SnZn3Se2STe (#8) by PET-MAD-S 1.6 (machine-learned potential) => B0 45 GPa
Sr4PbS5 (I4/m) by rev-vdW-DF2 => average electron effective mass 0.29 m_0
Na2CdPbO4 (#121) by SevenNet-0 (machine-learned potential) => wavenumber of the lowest-lying optical phonon at the Brillouin zone centre (negative if imaginary) 71.16 cm⁻¹
AuIrS2 (R-3m), +1% uniaxial strain along [0001] by HSE06 => atomic volume 19.3 A^3/atom
Au2SbTe (#187) by r²SCAN+SOC => ΔEf 0.06 eV atom⁻¹
rhombohedral ScCuO2, -3.6% [0001] uniaxial strain by r²SCAN => atomic volume 12.7 A^3/atom [measured: unstrained ScCuO2 (R-3m): volume = 12.75 Å³/atom (diffraction)]
geikielite (magnesium titanate) (#148), -2.4% [1-100] uniaxial strain by HSE06 => calculated energy gap 5.26 eV [measured: unstrained MgTiO3 (geikielite, R-3): band gap = 3.7 eV]
Hg4S2SeTe (#121) by PET-MAD-S 1.6 (machine-learned potential) => shear modulus (VRH average) 13.17 GPa, aggregate Young's modulus Y (VRH) 36.21 GPa, C11 57.55 GPa, C12 43.68 GPa, C13 43.47 GPa, C33 56.88 GPa
BaCa4Cd (#123), under biaxial strain of -3% in the (001) plane by r²SCAN (remark: without LO-TO splitting) => highest Γ-point phonon frequency 159 cm⁻¹
Ta2Zr2GeSi (P4mm) by PET-MAD-S 1.6 (machine-learned potential) => C44 43.79 GPa, Poisson's ratio from the Hill-averaged bulk and shear moduli 0.365
Ca2PtSe (P4/mmm) by PET-MAD-S 1.6 (machine-learned potential) => atomic volume 25.3 A^3/atom
SrMgAg5 (I-4m2), +1.5% uniaxial strain along [001], other dimensions held by PBEsol => average DOS within approximately ±0.2 eV of the Fermi level 0.398 states/eV per atom, energy relative to the unstrained structure 1.642 meV/atom, uniaxial stress (+ tensile, − compressive) 1.744 GPa